In experiments on unstrained GaAs (F-43m), the volume is 22.59 Å³/atom (diffraction). With PBE, we obtain for zinc-blende GaAs [F-43m] (-1% biaxial strain in the (001) plane) a volume of 24 Å³ per atom.
In the lab, InN (P63mc) at ambient pressure shows a volume of 15.39 Å³/atom (diffraction). With r²SCAN+D3(BJ), we obtain for wurtzite indium(III) nitride [#186] (10 GPa) a volume of 15 Å³ per atom.
In experiments on LaTe (Fm-3m), the volume is 33.32 Å³/atom (diffraction). With PBEsol, we obtain for rock-salt LaTe [Fm-3m] a volume of 33 Å³ per atom.
With PET-OMat-S (machine-learned potential), we obtain for cubic Al4 As1 P3 [#215] a volume of 22 Å³ per atom.
Experimentally, Hf (P63/mmc) has a volume of 22.35 Å³/atom (diffraction). With PBEsol, we obtain for hexagonal hafnium (Hf) [#191] a volume of 21 Å³ per atom.
Calculations on tetragonal Ag1 Al1 Ti1 [#107] with PBEsol yield a volume of 16 Å³ per atom.
Measurements on NbC (Fm-3m) at ambient pressure find a volume of 11.16 Å³/atom (diffraction). Calculations on rocksalt niobium monocarbide [#225] (6 GPa) with PBEsol yield a volume of 11 Å³ per atom.
With r²SCAN, we obtain for tetragonal Ca1 Pd2 Si2 [#139] a volume of 17 Å³ per atom.
With PBEsol, we obtain for Rb4IBr3 [Pm-3m] a volume of 42 Å³ per atom.
Experiment gives PbS (Fm-3m) at ambient pressure a volume of 26.15 Å³/atom (diffraction). Calculations on galena (PbS) [Fm-3m] (at 2 GPa) with LDA yield a volume of 24 Å³ per atom.
Experimentally, F6 K2 Na1 Rh1 (Fm-3m) has a volume of 14.62 Å³/atom (diffraction). With CHGNet 0.3.0 (machine-learned potential), we obtain for cubic F6 K2 Na1 Rh1 [#225] a volume of 15 Å³ per atom.
In the lab, BN (F-43m) shows a volume of 5.91 Å³/atom (diffraction). Calculations on hexagonal boron nitride (BN) [#187] with rev-vdW-DF2 yield a volume of 9 Å³ per atom.
In experiments on TiB2 (P6/mmm), the volume is 8.55 Å³/atom (diffraction). With r²SCAN, we obtain for hexagonal titanium diboride a volume of 9 Å³ per atom.
With LDA, we obtain for tetragonal Ag2 Al1 In1 Te4 [#82] a volume of 31 Å³ per atom.
Calculations on ScAu4 [I4/m] with vdW-DF-C09 yield a volume of 17 Å³ per atom.
Experimentally, Li2CN2 (I4/mmm) has a volume of 11.78 Å³/atom (diffraction). With PBEsol, we obtain for Li2CN2 [I4/mmm] a volume of 12 Å³ per atom.